Simulation summary

Formula, Symmetry, System, Theory, Result, experiment
VBiCl6, R-3, uniaxial strain ε = -1% along [0001], r2SCAN meta-GGA, a 6.354 Å; length of lattice vector c 17.15 Å; ρ 3.925 g/cc; mean nearest-neighbour distance 2.431 Å; shortest center-to-vertex distance in the Bi coordination polyhedron 2.737 Å; d_max from Bi to its first coordination shell 2.737 Å, -
Ti5NbC2As2, Amm2, -, r2SCAN meta-GGA, a 8.176 Å; b 3.292 Å; length of lattice vector c 10.31 Å; ρ 6.056 g/cc; mean nearest-neighbour distance 2.226 Å, -
AgCu3Ni6Ca2, Imm2, uniaxial strain ε = +1.5% along [001], r2SCAN meta-GGA, a 4.932 Å; b 8.065 Å; length of lattice vector c 8.718 Å; ρ 7.000 g/cc; mean nearest-neighbour distance 2.500 Å; shortest center-to-vertex distance in the Ca coordination polyhedron 2.824 Å, -
PbCN2, P63/mmc, -, r2SCAN meta-GGA, a 3.976 Å; length of lattice vector c 10.18 Å; ρ 5.890 g/cc; mean nearest-neighbour distance 1.586 Å, PbCN2 (Pnma): density = 6.6 g/cm³ (293 K)
Ni8B3C, P422, +2.4% biaxial strain in the (110) plane, r2SCAN meta-GGA, a 4.902 Å; length of lattice vector c 4.372 Å; ρ 8.131 g/cc; mean nearest-neighbour distance 2.096 Å; shortest center-to-vertex distance in the B coordination polyhedron 2.072 Å; d_max from B to its first coordination shell 2.186 Å, -
Pt2TiS2Se4, P3m1, at p = 0.5 GPa, r2SCAN+D3(BJ), a 3.617 Å; length of lattice vector c 16.19 Å; ρ 7.409 g/cc; mean nearest-neighbour distance 2.471 Å; shortest center-to-vertex distance in the Se coordination polyhedron 2.481 Å; d_max from Se to its first coordination shell 2.587 Å, -
AgNi2S4, P2/m, "(001) biaxial strain, ε = -2.4%", r2SCAN meta-GGA, a 5.853 Å; b 6.791 Å; length of lattice vector c 6.507 Å; ρ 5.030 g/cc; mean nearest-neighbour distance 2.260 Å; shortest center-to-vertex distance in the Ag coordination polyhedron 2.451 Å, -
D019 SnNi3, -, uniaxial strain ε = +3% along [11-20], r2SCAN meta-GGA, a 5.249 Å; length of lattice vector c 4.179 Å; ρ 9.629 g/cc; mean nearest-neighbour distance 2.538 Å; shortest center-to-vertex distance in the Ni coordination polyhedron 2.510 Å; d_max from Ni to its first coordination shell 2.841 Å, "unstrained SnNi3 (LT, Mg3Cd type, P63/mmc): a = 5.294 Å (XRD)"
ScSe3, Cmcm, uniaxial strain ε = +2.4% along [010], r2SCAN+D3(BJ), a 3.781 Å; b 23.95 Å; length of lattice vector c 3.782 Å; ρ 5.466 g/cc; mean nearest-neighbour distance 2.736 Å; shortest center-to-vertex distance in the Sc coordination polyhedron 2.797 Å, -
C6H18SSi2, C2/c, at p = 4 GPa, HSE06+D3, a 17.49 Å; b 5.138 Å; length of lattice vector c 10.71 Å; ρ 1.379 g/cc; mean nearest-neighbour distance 1.182 Å; shortest center-to-vertex distance in the H coordination polyhedron 1.085 Å, -
α-CV2, -, uniaxial strain ε = -2% along [100], r2SCAN meta-GGA, a 4.424 Å; b 5.791 Å; length of lattice vector c 5.023 Å; ρ 5.878 g/cc; mean nearest-neighbour distance 2.002 Å; shortest center-to-vertex distance in the V coordination polyhedron 2.002 Å, "CV2 (Pbcn): a = 4.567, b = 5.744, c = 5.026 Å (diffraction, on the paper's own axes); unstrained CV2 (phase not stated): density = 5.665 g/cm³ (X-ray)"
Al7InAs7P, Cm, at p = 8 GPa, r2SCAN meta-GGA, a 13.00 Å; b 3.913 Å; length of lattice vector c 13.55 Å; ρ 4.203 g/cc; mean nearest-neighbour distance 2.375 Å; shortest center-to-vertex distance in the Al coordination polyhedron 2.317 Å, -
Nb2CdO6, C2/m, "(001) biaxial strain, ε = -3.6%", r2SCAN meta-GGA, a 9.635 Å; b 3.650 Å; length of lattice vector c 7.226 Å; ρ 5.611 g/cc; mean nearest-neighbour distance 1.896 Å; shortest center-to-vertex distance in the Cd coordination polyhedron 2.276 Å, "unstrained Nb2CdO6 (Pbcn): density = 5.93 g/cm³ (single crystal, 290 K)"
B2 CoSi, -, uniaxial strain ε = +1% along [111], DFT (PBEsol), a 2.756 Å; ρ 6.904 g/cc; mean nearest-neighbour distance 2.380 Å; shortest center-to-vertex distance in the Co coordination polyhedron 2.380 Å; d_max from Co to its first coordination shell 2.408 Å; average Poisson strain -0.339 %, unstrained CoSi (P213): density = 6.57 g/cm³
NiCo2Rh, Pmm2, "(001) biaxial strain, ε = +1.5%", DFT (PBEsol), a 2.589 Å; b 4.122 Å; length of lattice vector c 4.335 Å; ρ 10.03 g/cc; mean nearest-neighbour distance 2.485 Å; shortest center-to-vertex distance in the Co coordination polyhedron 2.457 Å, -
wurtzite-derived β-GaCuO2, -, "(010) biaxial strain, ε = -0.8%", HSE06 hybrid DFT, a 5.380 Å; b 6.649 Å; length of lattice vector c 5.327 Å; ρ 5.761 g/cc; mean nearest-neighbour distance 1.891 Å; shortest center-to-vertex distance in the Cu coordination polyhedron 2.036 Å, "GaCuO2 (Pna21): a = 5.46, b = 6.61, c = 5.274 Å (293 K, synchrotron powder X-ray diffraction, on the paper's own axes); unstrained GaCuO2 (R-3m): density = 6.034 g/cm³ (X-ray)"